Calculated properties

Task: estimate the MEAM (force field) result for L12 CrNi3 (under uniaxial strain of +2% in the [001] direction) (remark: without LO-TO splitting).
Answer: highest-frequency Γ mode without LO–TO splitting 276 1/cm

Task: estimate the SevenNet-l3i5 (machine-learned potential) result for NbNi6Ga (P-6m2) (remark: without LO-TO splitting).
Answer: highest-frequency Γ mode without LO–TO splitting 295 1/cm

Measurements on unstrained InP (zinc blende, F-43m) find a highest zone-centre phonon of 305 cm⁻¹ (single crystal, 300 K, Raman scattering).
Q: What does GFN1-xTB (tight binding) give for zincblende InP (shear strain of +3.6% between the [001] and [110] directions) (remark: without LO-TO splitting)?
A: The highest-frequency Γ mode without LO–TO splitting is 336 1/cm.

In the lab, unstrained GeO2 (rutile, P42/mnm) shows a highest zone-centre phonon of 870 cm⁻¹ (B2g Raman).
Task: estimate the B3LYP result for rutile GeO2 (P42/mnm) (+4.5% shear strain between [001] and [110]) (remark: without LO-TO splitting).
Answer: highest-frequency Γ mode without LO–TO splitting 838 1/cm

Q: What does vdW-DF2 give for InLaTe2 (R3m) (remark: without LO-TO splitting)?
A: The highest-frequency Γ mode without LO–TO splitting is 127 1/cm.

Q: What does PET-OMat-S (machine-learned potential) give for MgCu2GeTe4 (I-42m) (at 4 GPa) (remark: without LO-TO splitting)?
A: The highest-frequency Γ mode without LO–TO splitting is 283 1/cm.

Q: What does rigid-ion Morse (force field) give for BaSr2NiO4 (C2/c) (at 2.5 GPa) (remark: without LO-TO splitting)?
A: The highest-frequency Γ mode without LO–TO splitting is 680 1/cm.

Task: estimate the PBEsol result for RbAgBr2 (R-3m) (remark: without LO-TO splitting).
Answer: highest-frequency Γ mode without LO–TO splitting 120 1/cm

Task: estimate the r²SCAN result for ZrRuFeSn (F-43m) (under uniaxial strain of +0.8% in the [110] direction) (remark: without LO-TO splitting).
Answer: highest-frequency Γ mode without LO–TO splitting 230 1/cm

Task: estimate the r²SCAN result for CuIn2PSe2 (I-4m2) (at p = 4 GPa) (remark: without LO-TO splitting).
Answer: highest-frequency Γ mode without LO–TO splitting 336 1/cm

Q: What does HSE06 give for Pd2AuZn3 (P4/mmm) (at p = 2.5 GPa) (remark: without LO-TO splitting)?
A: The highest-frequency Γ mode without LO–TO splitting is 204 1/cm.

Task: estimate the r²SCAN result for SnGe3S2Se2 (R3m) (remark: doubtful: it relaxed to a cell whose proportions differ from the given one's by over 8%; without LO-TO splitting).
Answer: highest-frequency Γ mode without LO–TO splitting 272 1/cm

Task: estimate the PET-OMat-S (machine-learned potential) result for LaPtZn (P-6m2) (remark: without LO-TO splitting).
Answer: highest-frequency Γ mode without LO–TO splitting 189 1/cm

Task: estimate the PBEsol result for Co2HfSi2 (I4/mmm) (+2% biaxial strain in the (110) plane) (remark: without LO-TO splitting).
Answer: highest-frequency Γ mode without LO–TO splitting 498 1/cm

Task: estimate the vdW-DF-cx result for Ba2PdH4 (I4/mmm) (remark: without LO-TO splitting).
Answer: highest-frequency Γ mode without LO–TO splitting 1718 1/cm

Task: estimate the PBEsol result for ZnLaScCd (I-4m2) (constrained to the MgLaScCd lattice) (remark: without LO-TO splitting).
Answer: highest-frequency Γ mode without LO–TO splitting 136 1/cm

In experiments on SO2 (Aea2) at ambient pressure, the highest zone-centre phonon is 1322 cm⁻¹ (infrared absorption).
Q: What does PET-OMAD-S+D3(BJ) (machine-learned potential) give for SO2 (Aea2) (at p = 2 GPa) (remark: without LO-TO splitting)?
A: The highest-frequency Γ mode without LO–TO splitting is 1266 1/cm.

Task: estimate the PET-OMat-S (machine-learned potential) result for VMnGa (I4mm) (remark: without LO-TO splitting).
Answer: highest-frequency Γ mode without LO–TO splitting 312 1/cm

Q: What does HSEsol give for BaCd2S3 (Immm) (remark: without LO-TO splitting)?
A: The highest-frequency Γ mode without LO–TO splitting is 269 1/cm.

Task: estimate the SevenNet-l3i5 (machine-learned potential) result for Cu2PS4 (I-42m) ((001) biaxial strain, ε = -1.2%) (remark: without LO-TO splitting).
Answer: highest-frequency Γ mode without LO–TO splitting 471 1/cm

Q: What does PBEsol give for Sc3LiIn3Si2 (P-62m) (remark: without LO-TO splitting)?
A: The highest-frequency Γ mode without LO–TO splitting is 462 1/cm.

Q: What does PET-OMat-S (machine-learned potential) give for Al3PAsSb (C222) (remark: without LO-TO splitting)?
A: The highest-frequency Γ mode without LO–TO splitting is 396 1/cm.

Task: estimate the PBEsol result for VIr2Zn (P4/mmm) (+2% biaxial strain in the (001) plane) (remark: without LO-TO splitting).
Answer: highest-frequency Γ mode without LO–TO splitting 295 1/cm

Q: What does MACE-MPA-0+D3(BJ) (machine-learned potential) give for YSeI (Pmmn) ((001) biaxial strain, ε = -2%) (remark: without LO-TO splitting)?
A: The highest-frequency Γ mode without LO–TO splitting is 219 1/cm.

Task: estimate the HSE06 result for CsScCdBr6 (P312) (remark: without LO-TO splitting).
Answer: highest-frequency Γ mode without LO–TO splitting 254 1/cm

Task: estimate the PBEsol result for BaAg2Se2 (I4/mmm) (remark: without LO-TO splitting).
Answer: highest-frequency Γ mode without LO–TO splitting 166 1/cm

Q: What does PBEsol give for gamma-Sr2GeSe4 ((001) biaxial strain, ε = -2.25%) (remark: without LO-TO splitting)?
A: The highest-frequency Γ mode without LO–TO splitting is 280 1/cm.

Measurements on unstrained Ge (diamond type, Fd-3m) find a highest zone-centre phonon of 301 cm⁻¹ (Raman scattering).
Task: estimate the SG4 result for 4H-Ge (under uniaxial strain of -0.8% in the [11-20] direction) (remark: without LO-TO splitting).
Answer: highest-frequency Γ mode without LO–TO splitting 287 1/cm

Q: What does PET-MAD-S 1.6+D3(BJ) (machine-learned potential) give for LaFCl2 (P63/mmc) (remark: without LO-TO splitting)?
A: The highest-frequency Γ mode without LO–TO splitting is 330 1/cm.

Q: What does HSE06 give for Ba4Zr3PbO12 (Im-3m) (under uniaxial strain of +0.8% in the [111] direction) (remark: without LO-TO splitting)?
A: The highest-frequency Γ mode without LO–TO splitting is 767 1/cm.

Q: What does BLYP give for SrCd2O3 (Cmmm) (remark: without LO-TO splitting)?
A: The highest-frequency Γ mode without LO–TO splitting is 545 1/cm.

Task: estimate the SevenNet-0 (machine-learned potential) result for Zr2N2Se (P6_3/mmc) (at p = 4 GPa) (remark: without LO-TO splitting).
Answer: highest-frequency Γ mode without LO–TO splitting 509 1/cm